First-principles data

Task: estimate the r2SCAN+U fit to orders result for Cl4 Cs1 Mn1 (space group R-3, no. 148) (transition: Curie).
Answer: Curie-Weiss temperature from energy mapping 292 K, width of the magnon spectrum from mapping the energies of magnetic orders onto a spin model 75 meV and spin stiffness D (fit to magnetic orderings) 167 meV Å²

Q: What does r2SCAN+rVV10 give for Hg1 O6 Rb2 Te2 (space group R-3m, no. 166)?
A: The net spin moment is 0.0 μB per atom.

Q: What does HSE06 hybrid DFT give for F6 Pa1 Tl1 (space group R-3m, no. 166)?
A: The computed Eg (direct) is 5.49 eV and the calculated density is 5.47 g/cc.

Task: estimate the DFT (PBE) result for KBaBi2O6 (space group Fm-3m).
Answer: calculated density 7.09 g/cc, E_compound − E_competing phases 18 meV atom⁻¹, atomization energy per atom 4.13 eV atom⁻¹ and density of states at the Fermi level 0.08 per eV per atom

Task: estimate the r2SCAN meta-GGA result for Li12Sr4La (space group P-6m2).
Answer: enthalpy of formation 0.1 eV atom⁻¹

Q: What does r2SCAN+rVV10 give for Ag1 In1 Te4 Zn2 (space group I-42m, no. 121)?
A: The enthalpy of formation is -0.4 eV atom⁻¹.

Q: What does HSE06 hybrid DFT give for HfTiN2Cl2 (space group P21/m)?
A: The computed Eg (direct) is 2.20 eV.

Q: What does r2SCAN+rVV10 give for K2 P2 Pd1 (space group Cmcm, no. 63)?
A: The calculated density is 3.19 g/cc and the E_compound − E_competing phases is -64 meV atom⁻¹.
As measured, it has a density of 3.142 g/cm³ (K2PdAs2 type, X-ray).

Task: estimate the DFT (PBE) result for C1 Pb1 Y3 (space group Pm-3m, no. 221).
Answer: volume 24 Å^3/atom

Q: What does HSE06 hybrid DFT give for Li1 O3 P1 (space group Aem2, no. 39)?
A: The volume is 12 Å^3/atom.
Experiment gives Li1 O3 P1 (P21/c) a volume of 11.91 Å³/atom (diffraction).

Q: What does r2SCAN+U give for Co3PdF12 (space group C2/c)?
A: The volume is 12 Å^3/atom.

Q: What does r2SCAN+U give for Cl1 O7 Ra2 Si2 V1 (space group P4bm, no. 100)?
A: The B0 is 95 GPa.

Q: What does r2SCAN+rVV10 give for Hg3 O6 S1 (space group P-1, no. 2)?
A: The volume is 14 Å^3/atom.
In the lab, Hg3 O6 S1 (P31) shows a volume of 14.37 Å³/atom (diffraction).

Task: estimate the r2SCAN meta-GGA result for Hf3 Os5 Sn1 Zr1 (space group R-3m, no. 166).
Answer: B0 234 GPa

Q: What does r2SCAN+rVV10 give for La2TiSeS4 (space group Pmc21)?
A: The calculated density is 5.00 g/cc, the E_compound − E_competing phases is 15 meV atom⁻¹ and the atomization energy per atom is 5.66 eV atom⁻¹.

Q: What does PBEsol+DMFT at 600 K give for 2H-BaCoO3 (space group P63/mmc) (double counting: following, kelvin: 600)?
A: The proportion of states on the magnetic ions at that gap's poorer edge is 0.0 %.

Q: What does r2SCAN meta-GGA give for Gd2 Pd2 Sn1 (space group P4/mbm, no. 127)?
A: The maximum atomic magnetic moment μ_max is 7.06 Bohr magnetons, the magnetization is 0.00 T, the absolute value of the spin polarization at EF is 0.0 % and the ferromagnetic stabilization energy relative to the lowest competing magnetic order is -5 meV per magnetic atom.

Q: What does r2SCAN meta-GGA give for F1 P1 Sr1 Zn1 (space group P4/nmm, no. 129)?
A: The net spin moment is 0.0 μB per atom.

Q: What does r2SCAN meta-GGA give for Ta2ReRu (space group Fm-3m)?
A: The computed energy band gap is 0.0 eV.

Q: What does r2SCANh give for Li6CdS4 (space group P-42m)?
A: The computed energy band gap is 3.9 eV.

Task: estimate the r2SCAN meta-GGA result for Zr5BeIn3 (space group P63/mcm).
Answer: enthalpy of formation -0.4 eV atom⁻¹

Task: estimate the r2SCAN meta-GGA result for F3 Ti1 (space group Pm-3m, no. 221).
Answer: maximum atomic magnetic moment μ_max 0.73 Bohr magnetons, magnetization 0.19 T, absolute value of the spin polarization at EF 100 % and ferromagnetic stabilization energy relative to the lowest competing magnetic order 40 meV per magnetic atom

Q: What does DFT (PBE) give for B1 Zr1 (space group P-6m2, no. 187) (non-spin-polarized)?
A: The volume is 14 Å^3/atom.

Q: What does r2SCAN meta-GGA give for Li7AsF4 (space group P4/mmm)?
A: The net spin moment is 0.0 μB per atom.

Q: What does r2SCAN meta-GGA give for LuNiC2 (space group Amm2)?
A: The shear modulus is 109 GPa and the elastic modulus is 272 GPa.

Q: What does DFT (PBE) give for Cr2 O6 W1 (space group P-31c, no. 163)?
A: The net spin moment is 0.0 μB per atom.

Task: estimate the DFT (PBE) result for Cr3 Ir1 (space group Pm-3n, no. 223).
Answer: B0 218 GPa

Task: estimate the DFT (PBEsol) result for Ac1 Ce1 F6 (space group P21/m, no. 11) (remark: the magnetic order is undecided).
Answer: net spin moment 0.1 μB per atom

Q: What does DFT (PBE) give for Eu1 O5 Si2 (space group C2/c, no. 15)?
A: The maximum atomic magnetic moment μ_max is 6.65 Bohr magnetons, the magnetization is 0.93 T, the absolute value of the spin polarization at EF is 83 % and the ferromagnetic stabilization energy relative to the lowest competing magnetic order is 0.0 meV per magnetic atom.

Q: What does r2SCAN meta-GGA give for Bi3 Ti2 Zr3 (space group P63/mcm, no. 193)?
A: The volume is 22 Å^3/atom.

Task: estimate the r2SCAN meta-GGA result for Au2 Sr1 (space group Fd-3m, no. 227).
Answer: calculated density 11.58 g/cc, E_compound − E_competing phases 176 meV atom⁻¹, atomization energy per atom 3.50 eV atom⁻¹ and density of states at the Fermi level 0.58 per eV per atom

Task: estimate the r2SCAN meta-GGA result for Ba8Ta3V3O23 (space group R3m).
Answer: enthalpy of formation -3.2 eV atom⁻¹